At the r2SCAN level, N2 Si1 (space group Pa-3) shows a shear modulus of 369 GPa and a Young's modulus of 820 GPa.
At the r2SCAN level, LaInSb2 (space group Pnma) shows a shear modulus of 32 GPa and a Young's modulus of 80 GPa.
At the r2SCAN+rVV10 level, ZnGeAs2 (space group Pmc21) shows a shear modulus of 43 GPa and a Young's modulus of 107 GPa.
At the r2SCAN level, B2 Ga1 O6 Sc1 (space group R-3) shows a shear modulus of 100 GPa and a Young's modulus of 257 GPa.
At the r2SCAN level, calcium pyroniobate (space group Cc) shows a shear modulus of 74 GPa and a Young's modulus of 190 GPa.
At the r2SCAN level, MgZn2-type TmOs2 shows a shear modulus of 51 GPa and a Young's modulus of 143 GPa.
At the r2SCAN+U level, Mn2 O6 Sn1 (space group P-31m) shows a shear modulus of 124 GPa and a Young's modulus of 314 GPa.
At the r2SCAN level, lanthanum borate (space group Cmcm) shows a shear modulus of 49 GPa and a Young's modulus of 128 GPa.
According to r2SCAN+U, manganese molybdate (space group I41/a) has a shear modulus of 25 GPa and a Young's modulus of 70 GPa.
According to r2SCAN, Ba1 Ca1 N4 (space group C2/m) has a shear modulus of 33 GPa and a Young's modulus of 86 GPa.
At the r2SCAN level, Ba3 Ir2 O9 (space group R-3c) shows a shear modulus of 32 GPa and a Young's modulus of 85 GPa.
According to r2SCAN+rVV10, Cs10 F30 Hf5 O2 (space group C2/m) has a shear modulus of 11 GPa and a Young's modulus of 29 GPa.
According to r2SCAN, monoclinic magnesium tungstate has a shear modulus of 67 GPa and a Young's modulus of 175 GPa.
According to r2SCAN+rVV10, Br5 Ca4 Sb1 (space group Cmmm) has a shear modulus of 14 GPa and a Young's modulus of 37 GPa.
At the r2SCAN+rVV10 level, δ1-molybdenum mononitride shows a shear modulus of 186 GPa and a Young's modulus of 479 GPa. Experimentally, MoN (P63mc) has a shear modulus of 190 GPa (ultrasonic sound velocities).
According to r2SCAN, Mo2AlGe3 (space group C2) has a shear modulus of 116 GPa and a Young's modulus of 286 GPa.
At the PBEsol level, Li2PtAl3O6 (space group R-3m) shows a shear modulus of 108 GPa and a Young's modulus of 267 GPa.
According to r2SCAN, silver thiophosphate (space group Pmn21) has a shear modulus of 11 GPa and a Young's modulus of 32 GPa.
At the r2SCAN level, O8 Pd3 Sn1 (space group P21/c) shows a shear modulus of 95 GPa and a Young's modulus of 245 GPa.
According to r2SCAN, O11 Sn4 W1 (space group P21/c) has a shear modulus of 87 GPa and a Young's modulus of 222 GPa.
At the PBEsol level, Ru2 Ta3 (space group P4/m) shows a shear modulus of 83 GPa and a Young's modulus of 226 GPa.
According to r2SCAN+rVV10, Ag2 Cu4 Se7 Ta2 Te1 (space group Cm) has a shear modulus of 19 GPa and a Young's modulus of 47 GPa.
At the r2SCAN+U level, Ni3 O16 Zn10 (space group P2/m) shows a shear modulus of 57 GPa and a Young's modulus of 153 GPa.
At the r2SCAN level, P4 Si3 (space group P21/m) shows a shear modulus of 16 GPa and a Young's modulus of 38 GPa.